Simulation summary

linear response in PBEsol run on BaPdSi3 (I4mm, no. 107) finished: electron-phonon coupling λ = 0.48
HSE06 run on RbAg2TaS4 (I-42m, no. 121) finished: theoretical least direct gap = 1.63 eV, theoretical band gap with spin-orbit coupling = 1.62 eV
r2SCAN+rVV10 run on Ge2(BO3)Br (P321, no. 150) finished: net magnetic moment = 0.00 μB per atom
r2SCAN+rVV10 run on Be2SbI (I-42d, no. 122) finished: formation energy = -0.03 eV per atom
r2SCAN+rVV10 run on KGeCl2F (P2_1/m, no. 11) finished: formation energy = -1.88 eV per atom
PBEsol run on Ca2BiH2 (I4/mmm) finished: formation energy = -0.76 eV per atom
HSE06 run on SrZn2Sb2 (P-3m1, no. 164) finished: theoretical band gap = 0.34 eV [experiment: band gap 0.27 eV (polycrystal, thermal gap from the Seebeck maximum)]
r2SCAN run on LuAgMgS3 (P3m1, no. 156) finished: volume = 21.0 Å³ per atom
r2SCAN+rVV10 run on Li3NbO4 (Fmm2, no. 42) finished: formation energy = -2.60 eV per atom
r2SCAN+rVV10 run on Ba2SbI (I41/amd) finished: formation energy = -1.66 eV per atom
HSE06 run on AlSbO4 (I4_1md, no. 109) finished: volume = 10.2 Å³ per atom
HSE06 run on BeSiS (Pnma) finished: theoretical band gap = 1.78 eV
r2SCAN, from the optical spectrum run on In4TaMoS4 (P-6m2, no. 187) finished: plasma energy of the free electrons = 5.56 eV
r2SCAN+D4 run on BiIBr2 (C2/m, no. 12) finished: net magnetic moment = 0.00 μB per atom
HSE06 run on Li3AuTe2 (R-3c, no. 167) finished: theoretical band gap = 2.59 eV
r2SCAN run on CaC4O4 (C2/m) finished: density = 2.12 g/cm³, energy above competing phases = 353 meV/atom, cohesive energy = 6.10 eV/atom
r2SCAN run on Ca5Hg3 (I4/mcm, no. 140) finished: formation energy = -0.48 eV per atom [experiment: formation enthalpy -360 kJ/mol, or -0.467 eV/atom (298 K, Knudsen effusion mass spectrometry)]
PBEsol run on CoScN (P4/mmm) finished: formation energy = -1.07 eV per atom
PBEsol, for the best-conducting or the mean polarisation run on YCuSi (P6_3/mmc, no. 194), wavelength: 633, thickness: 10 (remark: above a zero of ε1 at 0.55 eV that is too damped to count) finished: energy of the lowest plasmon for the best-conducting or the mean polarisation = 14.59 eV
PBEsol run on Ta2ReRu (Fm-3m, no. 225) finished: resistivity at 300 K = 29.3 μΩ cm
DD-RSH-CAM with spin-orbit coupling run on ZnBr3Cl (Pmma, no. 51) finished: theoretical excess of the least direct gap over the band gap by DD-RSH-CAM = 0.02 eV
r2SCAN run on RhZn2 (Cmcm, no. 63) finished: net magnetic moment = 0.00 μB per atom
PBEsol with the coupling to phonons run on LiSrCu2P2 (P-3m1, no. 164) finished: Sommerfeld coefficient γ = 7.05 mJ/(mol K²)
PBEsol, Reuss's bound at 300 K run on LaRh (Pm-3m, no. 221) finished: Reuss bulk modulus at 300 K by PBEsol = 93.6 GPa
r2SCAN run on CaTeCl6 (R-3) finished: electronic permittivity by r2SCAN = 3.87
the Bethe-Salpeter equation (on r2SCAN's bands) run on NaNH2 (C2/c, no. 15) finished: binding energy of the lowest singlet exciton by the Bethe-Salpeter equation = 0.734 eV, height of the first bright exciton above the lowest singlet = 0.000 meV, total oscillator strength of the first bright exciton = 2.01 per nm³, best-polarised oscillator strength of the first bright exciton = 6.0 per nm³, height of the lowest singlet exciton above the lowest triplet = 186.1 meV
r2SCAN+rVV10 run on YScS3 (R3c) finished: volume = 22.9 Å³ per atom
r2SCAN run on Tc3Fe2RuGe2 (P-4m2, no. 115) finished: root-mean-square Fermi velocity = 3.76 10⁵ m/s
r2SCAN+rVV10 run on KNaSe (P4/nmm) finished: static dielectric constant = 7.6
Boltzmann equation in PET-MAD, on a structure that the potential relaxed and DFT didn't run on BaZn2S3 (P-4m2, no. 115), temperature: 300 finished: share of the lattice thermal conductivity that is tunnelling between modes at 300 K by the Boltzmann equation in a learned potential = 6 %, share of the heat-carrying phonons' scattering that is by four-phonon collisions at 300 K by the Boltzmann equation in a learned potential = 11 %, free path beyond which half of the heat is carried at 300 K by the Boltzmann equation in a learned potential = 21.2 nm
at 0 K, r2SCAN run on Hg2CdBr6 (C222, no. 21) finished: largest clamped Pockels coefficient r = 32.18 pm/V, largest clamped n³r = 232.9 pm/V, largest clamped n³r over the permittivity along the field = 15.55 pm/V
PBEsol with the coupling to phonons run on NaPd3Sb2 (P6mm, no. 183) finished: Sommerfeld coefficient γ = 8.36 mJ/(mol K²)